At the Boltzmann equation in r2SCAN level, orthorhombic perovskite cadmium hafnate shows a r2SCAN BTE coherent share of κ<sub>lat</sub> at 300 K of 14.78 %, a lattice thermal conductivity anisotropy ratio κ<sub>max</sub>/κ<sub>min</sub> at 300 K (BTE, r2SCAN) of 1.05, a lattice thermal conductivity along the least conductive direction at 300 K (r2SCAN) of 3.55 W/m·K, a mean relative spectral width of the phonon modes at 300 K from Boltzmann transport theory at the r²SCAN level of 3.24 % and an orientation-averaged phonon thermal conductivity at 300 K from r²SCAN Boltzmann transport calculations of 3.62 W/m·K.
According to r²SCAN, the (001) Bi<sub>6</sub>MoO<sub>12</sub> surface (P2<sub>1</sub>, monoclinic) has an ionization potential (IP) of 6.15 eV.
According to r2SCAN+rVV10, YCo<sub>2</sub>Ge<sub>2</sub> (I4/mmm, tetragonal) has a formation energy per atom of -0.58 eV/atom.
According to r2SCAN+rVV10, La(CN<sub>2</sub>)Cl (P2<sub>1</sub>/m, monoclinic) has a maximum acousto-optical figure of merit n⁶p²/(ρv³) for longitudinal sound waves of 3.46 10⁻¹⁵ s³/kg, a largest Brillouin scattering figure of merit n⁷p²/ρv of 301.2 10⁻⁹ m² s/kg, a pressure coefficient of the mean refractive index of 6.28 10⁻³ per GPa and a largest stress-optical coefficient of 7.50 per TPa.
At the r²SCAN level, Mg<sub>7</sub>Sn (P-6m2, hexagonal) shows a formation energy per atom of -0.04 eV/atom.
According to GGA-PBEsol, A15 Mo<sub>3</sub>Ir has a net magnetization of 0.00 μB per atom.
According to r2SCAN+rVV10, BaYAgTe3 (Cmcm) has a formation energy per atom of -1.49 eV/atom.
According to r²SCAN, the (14-50) Ce<sub>6</sub>HoO<sub>12</sub> surface (R-3, rhombohedral) has a vacuum work function of 2.65 eV.
At the Boltzmann equation in r2SCAN, with Sc's mass set to 88.9 level, scandium disilicate (Sc<sub>2</sub>Si<sub>2</sub>O<sub>7</sub>) (P2<sub>1</sub>/m, monoclinic) (temperature: 300, grain: 20, mass of: Sc, mass: 88.9) shows a directionally averaged κ<sub>L</sub> at 300 K from the r2SCAN phonon BTE with one element's mass altered of 3.95 W/m·K, a lattice thermal conductivity along the most conductive direction at 300 K (BTE, r2SCAN, atomic mass of one element changed) of 4.41 W/m·K, a smallest principal component of the lattice thermal conductivity tensor at 300 K from the Boltzmann transport equation with r²SCAN and a modified mass for one element of 3.35 W/m·K, a lattice thermal conductivity anisotropy κ<sub>max</sub>/κ<sub>min</sub> at 300 K with one element's mass changed (BTE, r2SCAN) of 1.32, a mean phonon thermal conductivity of the isotopically pure crystal at 300 K from the Boltzmann transport equation in r2SCAN, with the mass of one element altered of 3.95 W/m·K and a mean fractional linewidth ⟨Γ/ω⟩ at T = 300 K from the phonon BTE (r2SCAN, one element assigned a different mass) of 3.41 %.
At the r²SCAN level, LaLu(PO<sub>4</sub>)<sub>2</sub> (I-4m2, tetragonal) shows a lattice thermal conductivity κ<sub>a</sub> at 300 K from r2SCAN BTE calculations of 4.89 W/m·K, a κ<sub>ph</sub>(300 K) parallel to b from the Peierls–Boltzmann equation at the r²SCAN level of 4.89 W/m·K, a lattice thermal conductivity along [001] at 300 K obtained by solving the BTE with r2SCAN force constants of 5.83 W/m·K, a phonon mean free path at 50% cumulative lattice thermal conductivity at 300 K (BTE, r2SCAN) of 22.0 nm, a direction-averaged phonon thermal conductivity of the isotopically pure crystal at 300 K from the Boltzmann transport equation with r2SCAN of 5.22 W/m·K and a r2SCAN BTE 4ph share of heat-carrying phonon scattering at T = 300 K of 7.6 %.
At the r2SCAN+rVV10 level, Bi<sub>3</sub>SbSe<sub>6</sub> (R3m, rhombohedral) shows a mean atomic volume of 28.6 Å³ per atom.
According to r²SCAN, the (104) Ba<sub>3</sub>LaAu<sub>4</sub> surface (P4/mmm, tetragonal) has a surface energy σ of 0.59 J m⁻².
According to r2SCAN+U, KGdCuO<sub>3</sub> (C2/m, monoclinic) has a bulk modulus of 89 GPa.
At the r2SCAN+rVV10 level, the (01-18) surface of MgZnTeS (R3m) shows a surface energy σ of 0.53 J m⁻².
At the r2SCAN+rVV10 level, CuGaGeTe<sub>4</sub> (I-4, tetragonal) shows a mean atomic volume of 28.9 Å³ per atom.
At the HSE level, indium monoselenide (InSe) (I4/mmm, tetragonal) shows a calculated minimum vertical gap between the valence and conduction bands of 1.38 eV. Experimentally, InSe (layered) has a smallest direct gap of 1.42 eV (optical).
At the r²SCAN level, Mn<sub>3</sub>Fe<sub>2</sub>Si<sub>3</sub> (P6<sub>3</sub>/mcm, hexagonal) shows a maximum atomic magnetic moment μ<sub>max</sub> of 3.21 μ_B, a μ_0M_s of 1.55 T, an absolute DOS spin polarization at E<sub>F</sub> of 22 % and an energy gain of the FM state over the most stable alternative spin configuration of 18 meV per magnetic atom.
According to HSE06+D3, orthorhombic silicon disulfide (Ibam, orthorhombic) has a mean atomic volume of 23.2 Å³ per atom. When it is measured, the volume is 24.96 Å³/atom (diffraction).
According to r2SCAN+rVV10, the (150) BaCd surface (Cmcm, orthorhombic) has a surface energy σ of 0.54 J m⁻².
According to r2SCAN+rVV10, LaHI<sub>2</sub> (P6<sub>3</sub>/mmc, hexagonal) has a κ<sub>L</sub> along the highest-κ direction at 300 K (r2SCAN, BTE) of 7.44 W/m·K.
At the r²SCAN level, the (10-11) Sc<sub>4</sub>SbS<sub>3</sub> surface (P6<sub>3</sub>/mmc, hexagonal) shows a surface energy σ of 0.95 J m⁻².
At the r2SCAN+rVV10 level, Sr<sub>2</sub>Bi<sub>2</sub>Te<sub>5</sub> (P-3m1, trigonal) shows a κ<sub>L</sub> along the highest-κ direction at 300 K (r2SCAN, BTE) of 2.14 W/m·K.
At the r2SCAN, for the best-conducting or the mean polarisation level, TaCo2B3 (Pnma) (remark: above a zero of ε1 at 0.29 eV that is too damped to count) shows an E<sub>pl</sub> of the lowest plasmon mode (best-conducting or average polarization) of 23.43 eV.
At the HSE06, on the structure from r2SCAN, of the electrons alone, at long wavelengths level, CdBeS<sub>2</sub> (Pna2<sub>1</sub>, orthorhombic) shows an optical birefringence from the HSE06 hybrid functional of 0.051 and an index of refraction calculated with HSE06 of 2.270.
According to ensemble Monte Carlo (on r2SCAN's valleys corrected by HSE06), AuAlTe<sub>2</sub> (Ibam, orthorhombic) has a drop in electron drift velocity from its peak to its value at twice the peak field of 28 %, a maximum electron drift velocity of 1.14 10⁷ cm/s, a field required for 90% of maximum electron velocity of 15 kV/cm, an electron mobility parallel to the electric field (Monte Carlo) of 1100 cm2/V·s, an electron peak-velocity field of 23 kV/cm and an ensemble-averaged electron energy at a field strength of 100 kV/cm of 0.526 eV.
According to r²SCAN, the (210) trirutile nickel antimonate surface (remark: may be polar) has a surface energy σ of 1.62 J m⁻².
According to r²SCAN, OsAl<sub>3</sub> (P6<sub>3</sub>/mmc, hexagonal) has a mean atomic volume of 15.4 Å³ per atom.
At the strained cells' stresses (r2SCAN+rVV10) level, AgCdGaTe<sub>3</sub> (Cc, monoclinic) (temperature: 300, bands: hse06, carriers: electrons, doping: 19) shows a longitudinal modulus M passed to AMSET of 67 GPa.
According to r²SCAN, TiNi<sub>4</sub>P<sub>2</sub> (P4<sub>2</sub>/mnm, tetragonal) (remark: the magnetic order is undecided) has a maximum atomic magnetic moment μ<sub>max</sub> of 0.29 μ_B, a μ_0M_s of 0.10 T, an absolute DOS spin polarization at E<sub>F</sub> of 0.00 % and an energy gain of the FM state over the most stable alternative spin configuration of 2 meV per magnetic atom.
According to r²SCAN, Ag2CdSiTe2Se2 (P1) has a mean atomic volume of 28.5 Å³ per atom.
At the DD-r2SCANH with spin-orbit coupling level, silver metagermanate (Ag<sub>2</sub>GeO<sub>3</sub>) (P2<sub>1</sub>2<sub>1</sub>2<sub>1</sub>, orthorhombic) shows a calculated VBM–CBM gap of 1.71 eV. Experimentally, Ag2GeO3 (phase not stated) has a band gap of 1.8 eV.
At the r2SCAN+U level, nickel metavanadate (NiV<sub>2</sub>O<sub>6</sub>) (P2<sub>1</sub>/c, monoclinic) shows a ρ of 4.65 g/cm3 and a signed distance to the hull of all other phases (positive above) of 29 meV atom⁻¹.